Calculated properties

At the PET-OMAD-S+D3(BJ) (machine-learned potential) level, HgZn5Se3Te3 in P3m1 shows a volume of 25 Å³/atom.

At the PBEsol level, AlScYN3 in I4mm shows a volume of 12 Å³/atom.

According to PBEsol, VTiSi4 in F222 has a volume of 13 Å³/atom.

At the PBEsol level, BeLiAs in P63/mmc shows a volume of 15 Å³/atom. Measurements on BeLiAs (P4/nmm) find a volume of 14.57 Å³/atom (diffraction).

According to LDA, Si5C7 in Amm2 (external pressure of 2 GPa) has a volume of 12 Å³/atom.

According to MACE-MPA-0 (machine-learned potential), Sr2HfSnO6 in I4/m has a volume of 14 Å³/atom.

According to PBEsol, Pb2Ru3La in P6/mmm has a volume of 21 Å³/atom.

At the vdW-DF-C09 level, wurtzite InN in P63mc shows a volume of 16 Å³/atom. Experiment gives it a volume of 15.39 Å³/atom (diffraction).

At the PBEsol level, ZrHfN2 in P-6m2 (+2.4% (0001) biaxial strain) shows a volume of 12 Å³/atom.

According to GFN1-xTB (tight binding), SnSiGe2 in C2/m (-1% (001) biaxial strain) has a volume of 25 Å³/atom.

At the PBE level, TaW2N3 in R32 (+1% biaxial strain in the (0001) plane) shows a volume of 11 Å³/atom.

According to PET-OMAD-S (machine-learned potential), ZrCo2Si2 in I4/mmm (-3% (001) biaxial strain) has a volume of 13 Å³/atom.